Calculated properties

We ran MACE-MPA-0+D3(BJ) (machine-learned potential) on triclinic In2AlGa5O12 (P1) and found that its speed of sound (shear waves, polycrystal) is 3.261 km/s and its Debye temperature derived from elastic moduli is 482.3 K. When P substituting for Pb in MoPb2 (P3212) (1 in 18) is calculated with RPBE, the theoretical HOMO-LUMO energy gap ΔE_HL is 0.000 eV. When a neutral Ba vacancy in tetragonal Ba2HfNbO6 (P4/mmm) (30-atom supercell, elemental reference states) is calculated with PBEsol, the ΔE_f is 2.92 eV. When a neutral As-on-S antisite in hexagonal Hf3As2S3 (P-62m) (24-atom supercell, elemental reference states) is calculated with MACE-MPA-0 (machine-learned potential), the ΔE_f is 1.78 eV. When an In substitutional on Cd (next to 3 S and 1 Se) in trigonal HgCd2S2Se (P3m1) (25% In substitution) is calculated with PBEsol+D3(BJ) (remark: doubtful), the total spin moment per cell is 0.000 μ_B and the maximum local spin moment is 0.000 μ_B. We ran PBEsol on the (100) tetragonal YMnAl surface (P4/nmm) (10.5 Å thick) and found that its density of states within about 0.2 eV of the Fermi energy is 0.988 states/eV per atom, its spin polarisation of the electronic states near the Fermi level is -17.78 % and its maximum local spin moment is 2.548 μ_B. When Sb substituting for Si (site 3 of 4) in LaTi3Si4 (Pm) (25% Sb) is calculated with MS2, the density of states within about 0.4 eV of the Fermi energy is 0.604 states/eV per atom. When hexagonal ZrMoN2 (P-6) is calculated with r2SCAN (remark: doubtful), the density of states within about 0.4 eV of the Fermi energy is 0.252 states/eV per atom. When monoclinic Ge2SiC (Cm) is calculated with PBEsol (remark: doubtful), the density of states within about 0.2 eV of the Fermi energy is 0.320 states/eV per atom. We ran PBE on Nb substituting for W in tetragonal WSi2 (I4/mmm) (1 in 9) (remark: doubtful: it includes the strain energy of another functional's geometry) and found that its ΔE_sub is -0.57 eV. When the (010) monoclinic GeSi2N4 surface (P21/m) (7.5 Å thick) is calculated with MACE-MPA-0 (machine-learned potential), the γ_surf is 2.29 J m-2. When the (110) cubic AlN surface (F-43m) (6.2 Å thick) is calculated with r2SCAN, the mean nearest-neighbour distance is 1.817 Å, the slab thickness between the outermost nuclei is 4.593 Å and the shortest interatomic distance is 1.780 Å. When trigonal Na2PdC2 (P-3m1) is calculated with HSE06@PBE, the theoretical E_g (direct) is 1.830 eV. In experiments on it, the smallest direct gap is 2.09 eV (powder, diffuse reflectance). When the (0001) hexagonal VSi2 surface (8.5 Å thick) is calculated with r2SCAN, the vacuum work function is 4.09 eV. When VSi2 (P6222) is measured, the work function is 3.2 eV (298 K). When the (111) L12 TiPd3 surface (4.5 Å thick) is calculated with PBEsol, the vacuum work function is 5.07 eV. We ran r2SCAN on the (010) surface of ZrSn2 (Fddd) (7.3 Å film) and found that its density of states within about 0.2 eV of the Fermi energy is 0.474 states/eV per atom.